Calculated properties

Crystal  Symmetry  System  experiment  Method  Volume [Å³ per atom]
rock-salt SrO  Fm-3m  +1.6% biaxial strain in the (001) plane  unstrained SrO (Fm-3m): volume = 17.19 Å³/atom (298 K, diffraction)  PET-OMat-S (machine-learned potential)  18
B11 TiAg  -  -  TiAg (P4/mmm): volume = 17.17 Å³/atom (diffraction)  DFT-r2SCAN  17